DFT results

* Na3CuI4 (space group R-3m): r²SCAN+D3(BJ)-ATM formation energy per atom -1.26 eV/atom
* ordered Ge0.25Si0.75O2 (space group Immm): GW (G₀W₀@PBEsol) calculated energy gap 6.58 eV
* ZrAl2PbO6 (space group R32): HSE06@PBE calculated energy gap 3.67 eV
* FeBr2, 2D sheet, using the CuBr2 cell parameters: PET-OMat-S (machine-learned potential) (remark: without LO-TO splitting) top zone-centre optical mode 236 cm-1
* VSi (space group Fm-3m): LDA density of states at the Fermi energy 0.960 states/eV per atom, average v_F 3.666 10⁵ m/s
* Mo3WS6Se2 (space group Cm): PBE calculated energy gap 0.80 eV
* SnGePb3 (space group R3m): PBEsol ρ_calc 7.495 g/cm3, mean distance to the closest neighbouring atom 2.795 Å, a-axis lattice constant 4.645 Å, lattice parameter c 57.82 Å, ⟨d⟩ from the Pb site to its 4 NNs 2.894 Å
* ordered Sc0.5In0.5N (space group C2/m), under biaxial strain of +0.8% in the (001) plane: PBEsol average volume per atom 12.1 Å³/atom
* Fe2Pb3Si4O14 (space group P321): PBE+U net magnetic moment μ 0.00 μB per atom
* B2 AuCd (space group Pm-3m), +1.6% biaxial strain in the (001) plane: revPBE average volume per atom 19.9 Å³/atom; vs measured: unstrained AuCd (Pm-3m): volume 18.30 Å³/atom (diffraction)
* Cu5Cd3 (space group Pmm2): PET-MAD-S 1.6 (machine-learned potential) lowest zone-center optical phonon frequency (negative if imaginary) 52.14 cm-1
* CdS (space group P63mc), under biaxial strain of -0.5% in the (10-10) plane: Stillinger-Weber (force field) strain-induced change in total energy 0.515 meV per atom, mean in-plane stress (negative in compression) -0.676 GPa
* delafossite CuYO2 (space group R-3m), uniaxially strained by +0.5% along [0001]: PBE+U calculated smallest direct gap 3.240 eV
* MoCrO6 (space group P4212): PBEsol density of states within about 0.4 eV of the Fermi energy 0.107 states/eV per atom
* Hg4ZnSe5 (space group R3m), -1% uniaxial strain along [0001]: PBEsol strain-induced change in total energy 0.572 meV per atom, uniaxial stress (tension positive) -0.639 GPa
* ordered Cd0.75Hg0.25Se (space group P-43m): HSEsol calculated smallest direct gap 0.979 eV